Li5FeO4 (Pbca, #61) by r²SCAN+U -> energy of formation -2.02 eV per atom
Ni6SnGe (P4/mmm) by r2SCAN -> absorption of a small sphere in water (400 to 700 nm) 20 μm²/μm³, absorption of a small sphere in water (700 to 1350 nm) 2.5 μm²/μm³
Sc2BiAs (P63/mmc, #194) by HSE06 -> calculated band gap 0.00 eV
HfMnRuPt (F-43m) by r2SCAN -> nearest neighbours (Hf–Pt) 2.75 Å, nearest neighbours (Hf–Ru) 2.75 Å, nearest neighbours (Mn–Ru) 2.75 Å
BaMg2Si2O7 (C2/c, #15) by r2SCAN -> r2SCAN gap without the coupling 5.45 eV
InSb3S6 (P21/m, #11) by r²SCAN+rVV10 -> field gradient Vzz (In) 17.2 ×10²¹ V/m², field gradient's asymmetry (In) 0.46, quadrupole coupling size (In) 322 MHz, highest NQR line (In) 52.7 MHz
Na(H3PO4)(H2PO4) (P21/c) by r2SCAN -> volume 10.7 Å³ per atom [measured: volume = 10.79 Å³/atom (diffraction)]
Na3InCr2Se6 (C2/m, #12) by r²SCAN shifted to the HSE06 gap -> refractive index at long wavelengths 2.73, electronic permittivity 7.46, refractive index at 589 nm 3.31, birefringence at long wavelengths 0.283, birefringence at 589 nm 0.579, onset of direct absorption at 1 per μm 2.16 eV
indium(II) selenide (Pmmn, #59) by r²SCAN+rVV10 -> shear modulus 19.1 GPa, Young's modulus 49.8 GPa, Poisson ratio 0.30, density 5.87 g/cm³, hydrostatic bulk modulus 41.9 GPa, universal anisotropy index 0.31 [measured: InSe (phase not stated): density = 5.55 g/cm³; InSe (γ, R3m): bulk modulus = 24 GPa (single crystal, single-crystal XRD)]
EuHfO3 (Imma) by r2SCAN -> volume 13.6 Å³ per atom
Pb2Sb2O7 (Ima2) by r2SCAN -> volume 14.1 Å³ per atom [measured: volume = 13.93 Å³/atom (diffraction)]
Ti3CrIn2C2 (P3m1, #156) by r2SCAN -> absorption of a small sphere in water (400 to 700 nm) 13 μm²/μm³, absorption of a small sphere in water (700 to 1350 nm) 4.6 μm²/μm³